Calculated properties

r2SCAN+D3(BJ)-ATM predicts that a neutral Sc-on-Mg antisite in MgSc2InN in P4/mmm (30-atom cell, from the pure elements) has a formation energy of -1.10 eV.
In the lab, GaN (P63mc) shows a volume of 11.52 Å³/atom (diffraction). r²SCAN predicts that rock-salt GaN in Fm3̄m, no. 225 has an atomic volume of 9.4 Å³ per atom.
r2SCAN+D3(BJ) gives a P_O center (site 1 of 2) in MgAl₂TiO₆ in R3, no. 146 (1 in every 24 substituted) a total spin moment ms of the cell of 1 μ_B and a largest atomic spin magnetic moment of 0.415 μ_B.
HSE predicts that a neutral V_Al center (next to 6 Al, 6 Cu and 2 Ni) in NiCu₅Al₆ in Cmmm, no. 65 (36-atom supercell, elemental reference states) (remark: doubtful: it includes the strain energy of another functional's geometry) has a formation energy of 0.52 eV.
HSE predicts that an In_Ge center (next to 1 Ge and 3 Si) in Ge₃Si₇C₂ in P3m1, no. 156 (1 in every 12 substituted) has a density of states within about 0.4 eV of the Fermi energy of 0.075 states/eV per atom.
PET-OMat-S (machine-learned potential) predicts that a neutral vanadium antisite on the W site (site 2 of 2) in WVS₂Se₂ in Pm, no. 6 (24-atom supercell, elemental reference states) (remark: doubtful: it includes the strain energy of another functional's geometry) has a formation energy of -0.45 eV.
GGA-PBEsol predicts that the (100) surface plane of CaPt₂Ga₂ in I4/mmm, no. 139 (4.1 Å thin film) (remark: doubtful) has a density of states within about 0.2 eV of the Fermi energy of 0.609 states/eV per atom.
GAM gives a neutral Ga-on-Ni antisite (site 3 of 5) in CrNi14Ga in P4/mmm (32-atom cell, from the pure elements) (remark: doubtful: it includes the strain energy of another functional's geometry) a formation energy of -1.46 eV.